First-principles data

Formula & Symmetry & System & Theory & Remark & Result & lab value \\
\hline
Mg2AgAl & P63/mmc & - & r2SCAN & - & enthalpy of formation -0.09 eV atom⁻¹ & - \\
SrMgO4 & C2 & +1.5% biaxial strain in the (100) plane & PBEsol & - & hole eff. mass (directional harmonic avg.) 1.755 m0; median optical excitation energy 9.393 eV; strain energy 2.795 meV per atom; average in-plane stress (tensile positive) 2.733 GPa & - \\
β-CeZnPO & - & - & PBEsol & - & V/N 17.0 Å³ per atom & - \\
Co5Fe & Cmmm & - & PBEsol+SOC & - & electronic density of states near the Fermi level (within about 0.2 eV) 1.003 states/eV per atom; largest local magnetic moment (spin contribution) 2.618 μ_B; maximum on-site orbital magnetic moment (absolute value) 0.081 μ_B & - \\
Mg2ZnTe3 & Immm & - & r2SCAN+rVV10 & - & enthalpy of formation -0.71 eV atom⁻¹ & - \\
Zr3PtPdNiCd3 & P-62m & - & MACE-MPA-0 (machine-learned potential) & - & V/N 19.0 Å³ per atom & - \\
Ga4Al2N5Sb & Cm & - & PBEsol & - & V/N 13.5 Å³ per atom & - \\
TmMg3 & Pm-3m & - & HSE06 & - & calculated bandgap 0.00 eV & - \\
BaCu4P2 & R-3m & -1% biaxial strain in the (0001) plane & HSE06 & - & calculated bandgap 0.00 eV & - \\
LaFI2 & R3m & - & HSE06+D3 & - & cell parameter a 4.284 Å; c lattice constant 24.14 Å; density 5.346 g/cm^3; nearest-neighbor distance averaged over all atoms 2.896 Å & - \\
InTaO4 & Cmc21 & - & PBEsol & - & V/N 12.9 Å³ per atom & InTaO4 (P2/c): volume 11.98 Å³/atom (diffraction) \\
FeSi2 & Cmce & - & TASK & doubtful: the result may owe much to the strain of another method's geometry & hole eff. mass (directional harmonic avg.) 0.907 m0 & hole mass 0.9 m_e (multi-band fit to Udono's measured conductivity) \\
Ag2Cu3CoSn2 & Pm & - & MS1 & doubtful: it includes the strain energy of another functional's geometry & enthalpy of formation 0.09 eV atom⁻¹ & - \\
ordered Ga0.875Al0.125N & Cm & at p = 8 GPa & PBEsol & - & calculated minimum direct energy gap 2.384 eV & - \\
Co2Si & P-62m & - & optB86b-vdW+SOC & - & electronic density of states near the Fermi level (within about 0.2 eV) 1.360 states/eV per atom; largest local magnetic moment (spin contribution) 0.764 μ_B; maximum on-site orbital magnetic moment (absolute value) 0.047 μ_B & - \\
RaN2 & C2/c & +1.5% biaxial strain in the (010) plane & TPSS & - & electronic density of states near the Fermi level (within about 0.2 eV) 0.584 states/eV per atom & - \\
CaTiRhP2 & I-4m2 & - & MACE-MPA-0 (machine-learned potential) & - & V/N 16.8 Å³ per atom & - \\
Ba3FeTa2O9 & P-3m1 & +1.5% biaxial strain in the (0001) plane & r2SCAN & doubtful: the run may have ended in a false, metastable or unconverged electronic or spin state & electronic density of states near the Fermi level (within about 0.4 eV) 0.219 states/eV per atom; spin polarization near the Fermi level -99.99 % & - \\
Rb2SnH5F & I4mm & - & HSE06 & - & calculated minimum direct energy gap 3.217 eV; median optical excitation energy 8.736 eV & - \\
CuC2N3 & Pnma & -1% (001) biaxial strain & r2SCAN & - & calculated minimum direct energy gap 2.910 eV & - \\
SnGeO3 & R-3 & under uniaxial strain of -1% in the [11-20] direction & rev-vdW-DF2 & doubtful & m_e* 0.89 m0 & - \\
CuAl2PS2 & I-4m2 & - & PBEsol & - & m_e* 0.36 m0 & - \\
high-temperature tetragonal La2NiO4 & - & -1% (001) biaxial strain & r2SCAN & - & net magnetic moment μ 0.28 μB per atom & - \\
wurtzite CdSe & P63mc & +6.75% shear strain between [11-20] and [0001] & r2SCAN & - & m_e* 0.10 m0 & unstrained CdSe (wurtzite, P63mc): electron mass 0.13 m_e (300 K) \\